Crystal	Space group	System	Functional	Remark	Result	experimental value
Nb<sub>3</sub>Te<sub>4</sub> (0001) surface	P6<sub>3</sub>/m, #176	9.1-Å-thick slab	DFT (PBE)	-	surface energy per unit area 0.81 J m⁻²	-
Ta<sub>2</sub>VN<sub>3</sub>	P-6, #174	Nb replacing Ta (6-fold site), -2.25% equibiaxial strain parallel to (0001), Nb doping level 16.7%	DFT (PBE)	doubtful	electronic DOS in a window of about ±0.4 eV centered on the Fermi energy 0.187 states/eV per atom	-
In4SbAs3	P-42m	under +3% of biaxial strain in the (001) plane	DFT (PBEsol)	-	lattice parameter a 6.370 Å; unit cell dimension c 6.003 Å	-
wurtzite AlN	P63mc	(11-20) surface, 7.8 Å film	DFT (PBE)	-	surface energy per unit area 2.22 J m⁻²	-
rock salt GaAs	Fm-3m, #225	-	DFT (PBEsol)	-	volume per atom 18.6 Å³ per atom	GaAs (F-43m): volume = 22.59 Å³/atom (diffraction)
AlNbN2	R-3m	-	DFT (PBE)	-	electronic DOS in a window of about ±0.2 eV centered on the Fermi energy 0.228 states/eV per atom	-
SrCu<sub>2</sub>O<sub>3</sub> (100) surface	Cmmm, #65	9.8-Å-thick slab	WC	-	electronic DOS in a window of about ±0.2 eV centered on the Fermi energy 0.573 states/eV per atom	-
ordered W<sub>0.5</sub>Mo<sub>0.5</sub>S<sub>2</sub>	C2/m, #12	-	PBE+D3(BJ)	-	E<sub>f</sub> -0.99 eV atom⁻¹	-